DFT results

In experiments on ZnSe (sphalerite, F-43m), the density is 5.28 g/cm³.
Q: What does DFT-r2SCAN give for rock-salt zinc selenide?
A: The mass per unit volume is 6.379 g/cm3, the average nearest-neighbor distance ⟨d_NN⟩ is 2.658 Å, the lattice parameter along the a axis is 5.317 Å and the shortest interatomic distance involving Zn is 2.658 Å.

Q: What does DFT-PBEsol give for Mg5Al3 in Amm2?
A: The mass per unit volume is 2.130 g/cm3, the average nearest-neighbor distance ⟨d_NN⟩ is 2.983 Å, the lattice parameter along the a axis is 4.989 Å, the b-axis lattice constant is 6.029 Å, the c is 10.50 Å and the mean separation ⟨d⟩ between magnesium and its 12 closest neighbors is 3.037 Å.

Task: estimate the DFT-PBEsol result for CoNiSi4 in P4/mmm.
Answer: mass per unit volume 5.034 g/cm3, average nearest-neighbor distance ⟨d_NN⟩ 2.301 Å, mean separation ⟨d⟩ between cobalt and its 8 closest neighbors 2.297 Å and mean separation ⟨d⟩ between nickel and its 8 closest neighbors 2.322 Å

Experimentally, NaSbSr (P-62m) has a = 8.218 Å (single crystal, 200 K, single-crystal X-ray diffraction).
Q: What does DFT-PBEsol give for NaSbSr in P-62m?
A: The mass per unit volume is 4.141 g/cm3, the average nearest-neighbor distance ⟨d_NN⟩ is 3.230 Å, the lattice parameter along the a axis is 8.176 Å, the c is 4.829 Å and the mean bond length between the Sb site and its 9 nearest neighbours is 3.307 Å.

Q: What does DFT-PBEsol give for PtCu3 in Pm-3m (+2.4% uniaxial strain along [001])?
A: The mass per unit volume is 12.92 g/cm3, the average nearest-neighbor distance ⟨d_NN⟩ is 2.569 Å, the minimum first-shell distance around Pt is 2.569 Å, the d_max from Pt to its first coordination shell is 2.613 Å and the average lateral strain is -0.945 %.

Task: estimate the DFT-PBEsol result for PtAl3 in P-6m2.
Answer: mass per unit volume 7.332 g/cm3, average nearest-neighbor distance ⟨d_NN⟩ 2.653 Å, lattice parameter along the a axis 2.919 Å, c 8.470 Å and mean bond length between the Pt site and its 12 nearest neighbours 2.759 Å

Q: What does DFT-PBEsol give for VNbC in I-4m2?
A: The mass per unit volume is 6.830 g/cm3, the average nearest-neighbor distance ⟨d_NN⟩ is 2.024 Å, the lattice parameter along the a axis is 4.235 Å, the c is 8.451 Å and the mean bond length between the Nb site and its 3 nearest neighbours is 2.099 Å.

When unstrained LiAg (CsCl type, Pm-3m) is measured, the density is 5.99 g/cm³.
Q: What does DFT-PBEsol give for CsCl-type LiAg in Pm-3m (-1% biaxial strain in the (110) plane)?
A: The mass per unit volume is 6.437 g/cm3, the average nearest-neighbor distance ⟨d_NN⟩ is 2.662 Å, the minimum first-shell distance around Li is 2.662 Å, the d_max from Li to its first coordination shell is 2.697 Å and the perpendicular strain ε_⊥ along the (110) normal is 0.910 %.